GGA-PBE gives K2LiFeP2 [Ibam] a highest spin moment of any atom of 2.690 μB.

GGA-PBE gives RhCu$_{2}$Al$_{6}$ [C2/m] (+1% strain applied along the [100] axis) a ΔE vs. the undeformed cell of 0.644 meV per atom and a uniaxial tensile stress (negative in compression) of 1.390 GPa.

revPBE predicts that In3NPAs [P3m1] (remark: doubtful: it includes the strain energy of another functional's geometry) has a formation energy per atom of 0.07 eV/atom.

DFT-LDA gives MgZnSe$_{2}$ [R$\bar{3}$m] (remark: doubtful: it includes the strain energy of another functional's geometry) a relative total energy (R3m phase taken as zero) of 107.2 meV per atom.

r²SCAN predicts that ScGaO$_{3}$ [P6$_{3}$/mmc] (biaxial ε$_{∥}$ = -1.2%, (11$\bar{2}$0) plane) has a ΔE vs. the undeformed cell of 3.014 meV per atom and a mean biaxial stress (tension positive) of -3.659 GPa.

SevenNet-l3i5 (machine-learned potential) gives Ta$_{3}$Hf$_{3}$C$_{2}$N [P3] a polycrystalline shear modulus in the Voigt-Reuss-Hill approximation of 72.14 GPa, a VRH Young's modulus of 192.7 GPa, a c$_{11}$ of 284.2 GPa, a c$_{12}$ of 144.9 GPa, a c$_{13}$ of 153.3 GPa and a c$_{33}$ of 288.6 GPa.

GGA-PBEsol predicts that AuPbO$_{2}$ [P6$_{3}$/mmc] (-0.8% strain applied along the [0001] axis) has a DOS within ~0.2 eV of E$_{F}$ of 0.358 states/eV per atom, a ΔE vs. the undeformed cell of 0.429 meV per atom and a uniaxial tensile stress (negative in compression) of -0.940 GPa.

GGA-PBEsol predicts that IrPt2NiSi4 [Pm] (-1.5% biaxial strain in the (001) plane) has a longest Ni–X distance (X = first-shell neighbor) of 2.886 Å and a strain component in the direction normal to (001) of 1.395 %.

GGA-PBE gives half-Heusler HfNiSi (biaxial ε$_{∥}$ = -1.5%, (001) plane) a lowest zone-center optical phonon frequency (negative if imaginary) of 239.4 cm^-1.

GGA-PBEsol gives Sb$_{2}$CuSn [Fm$\bar{3}$m] (remark: doubtful) a DOS within ~0.2 eV of E$_{F}$ of 0.458 states/eV per atom.

optB86b-vdW predicts that Ni$_{3}$Sn$_{2}$Bi$_{2}$ [Cm] (+2% strain applied along the [100] axis) has a DOS within ~0.2 eV of E$_{F}$ of 0.527 states/eV per atom.

GGA-PBE gives LuFeAl$_{2}$O$_{6}$ [P4/mmm] (under 2.5 GPa) a magnetic moment of 0.50 Bohr magnetons per atom.

PBE+U predicts that Fe2Ge2O7 [C2/m] has a formation energy per atom of -1.89 eV/atom.

MS2 gives Nb$_{2}$Co$_{3}$Ag [R$\bar{3}$m] (remark: doubtful: it includes the strain energy of another functional's geometry) a formation energy per atom of 0.06 eV/atom.

MACE-MPA-0 (machine-learned potential) predicts that WMo$_{3}$Co$_{4}$ [P$\bar{6}$m2] has a volume of 13.2 Å³/atom.

PBE0@PBE gives SnGe$_{2}$SiO$_{8}$ [Immm] a calculated lowest direct bandgap of 4.553 eV.

GFN1-xTB (tight binding) gives In$_{8}$P$_{3}$As$_{5}$ [Pm] (biaxial ε$_{∥}$ = -2%, (001) plane) a volume of 26.9 Å³/atom.

GGA-PBEsol predicts that VMoN2 [P4/mmm] (at 9 GPa) (remark: doubtful) has a magnetic moment of 0.07 Bohr magnetons per atom.

DFT-LDA gives SnBiBr [P3m1] (remark: doubtful) a DOS within ~0.2 eV of E$_{F}$ of 0.441 states/eV per atom.

r²SCAN predicts that GeHfO$_{4}$ [P2$_{1}$/c] has a m$_{e}$* of 0.45 m₀.

r²SCAN predicts that cubic perovskite sodium tantalate has a volume of 12.3 Å³/atom. As measured, it has a volume of 12.15 Å³/atom (diffraction).

GGA-PBEsol gives Al$_{5}$P$_{4}$As [Imm2] a calculated lowest direct bandgap of 1.286 eV.

GGA-PBE gives hexagonal cesium magnesium chloride ((0001) biaxial strain, ε$_{∥}$ = -3.6%, ε$_{⊥}$ = 0) a lowest zone-center optical phonon frequency (negative if imaginary) of 35.23 cm^-1 and a relative permittivity ε$_{r}$ (electronic contribution, averaged over directions) of 2.761.

PET-OMAD-S (machine-learned potential) predicts that Nb$_{4}$AlTe$_{8}$ [F$\bar{4}$3m] (biaxial ε$_{∥}$ = +1.5%, (111) plane) has a ΔE vs. the undeformed cell of 3.352 meV per atom and a mean biaxial stress (tension positive) of 1.368 GPa.